Calculated properties

formula, symmetry, theory, atomic volume [Å^3/atom], experimental value
NbMo4N3, C2/m, LDA, 11.3, -
AlN, P3m1, r2SCAN, 10.4, AlN (P63mc): volume 10.43 Å³/atom (diffraction)
PdCd, P4/mmm, r2SCAN, 16.9, volume 16.64 Å³/atom (diffraction)
TlPb2LaSnSe4S, P6_3mc, r2SCAN, 30.0, -
ScNiAs, F-43m, HSE06, 16.2, -
CsNdS2, P6_3/mmc, r2SCAN+rVV10, 30.8, -
PbSnGe2Te4, Cm, r2SCAN+rVV10, 30.1, -
Li4Ag2PoTe2, P-3m1, r2SCAN+D4, 24.3, -
Ba6O5, P4/mmm, r2SCAN+rVV10, 23.2, -
RbNaMgBr3Cl, Pmc2_1, r2SCAN, 28.3, -
Pt2Te13, P2_1/m, r2SCAN+rVV10, 32.0, -
Be2SeS, P-4m2, r2SCAN, 15.8, -
RhBO3, R-3c, HSE06, 8.9, -
CdGeSb2Te4I2, P-3m1, r2SCAN, 34.3, -
Sc5As4Se, I4/m, r2SCAN, 20.5, -
Sc4SbTeBr4, P2/m, r2SCAN, 27.8, -